{"compound": "orthorhombic SiO2", "space_group": "Ibam", "system": "-3.6% biaxial strain in the (010) plane, other dimensions held", "measured": "unstrained SiO2 (P42/mnm): optical gap 8.75 eV (single crystal, 290 K, optical absorption threshold)", "method": "HISS", "calculated lowest direct bandgap [eV]": 8.992}
{"compound": "orthorhombic CsAlSeS", "space_group": "Ama2", "system": "+0.5% uniaxial strain along [001]", "method": "HSE06 hybrid DFT", "calculated lowest direct bandgap [eV]": 3.964}
{"compound": "tetragonal Y2GaAlN4", "space_group": "I-4", "method": "PBE0", "calculated lowest direct bandgap [eV]": 4.725}
{"compound": "BaZnOS", "space_group": "Cmcm", "method": "DSH", "calculated lowest direct bandgap [eV]": 4.416}
{"compound": "rhombohedral CdB2TiO6", "space_group": "R-3", "method": "HSE06 hybrid DFT", "calculated lowest direct bandgap [eV]": 4.657, "hole conductivity effective mass (directional harmonic mean) [mₑ]": 1.100, "VRH shear modulus G [GPa]": 67.65, "isotropic Young's modulus in the Voigt–Reuss–Hill (VRH) scheme [GPa]": 176.6, "elastic constant C11 [GPa]": 332.9, "elastic constant C12 [GPa]": 118.0}
{"compound": "full-Heusler TaFe2Al", "space_group": "Fm-3m", "system": "+1.6% biaxial strain in the (110) plane", "method": "mBEEF", "calculated lowest direct bandgap [eV]": 0.778}
{"compound": "NaCdP", "space_group": "F-43m", "system": "on the lattice of NaCdAs", "method": "r2SCAN meta-GGA", "calculated lowest direct bandgap [eV]": 0.262}
{"compound": "tetragonal CsRb2TaTe4", "space_group": "I-42m", "method": "r2SCANh", "calculated lowest direct bandgap [eV]": 2.143}
{"compound": "monoclinic BaAuBSe3", "space_group": "C2/m", "system": "at 6 GPa", "method": "HSE06 hybrid DFT", "calculated lowest direct bandgap [eV]": 1.214}
{"compound": "rhombohedral KSr2O6I", "space_group": "R-3", "method": "HSE06 hybrid DFT", "calculated lowest direct bandgap [eV]": 5.056}
{"compound": "orthorhombic In2Al2AsSb3", "space_group": "Pmm2", "method": "PBE0", "calculated lowest direct bandgap [eV]": 1.535}
{"compound": "orthorhombic ordered In0.75Al0.25P", "space_group": "Pmm2", "system": "on the lattice of In3AlAs4", "measured": "In0.75Al0.25P (alloy, P63mc): band gap 2.05 eV (nanostructure, 300 K, cathodoluminescence)", "method": "GW (G0W0 from HSE06)", "calculated lowest direct bandgap [eV]": 1.303}
{"compound": "Y4S5Te", "space_group": "C2/m", "system": "on the lattice of Bi4S5Te", "method": "GGA-PBEsol", "calculated lowest direct bandgap [eV]": 0.449}
{"compound": "BaSr2CaTe4", "space_group": "P2/m", "system": "+1% biaxial strain in the (100) plane, other dimensions held", "method": "HSE06 hybrid DFT", "calculated lowest direct bandgap [eV]": 2.413}
{"compound": "monoclinic Ag2PbO2", "space_group": "C2/c", "system": "+2.4% biaxial strain in the (010) plane, other dimensions held", "method": "DD-PBE0", "calculated lowest direct bandgap [eV]": 2.768}
{"compound": "monoclinic Ca3Nb2O8", "space_group": "C2/m", "method": "GGA-PBEsol", "calculated lowest direct bandgap [eV]": 4.327}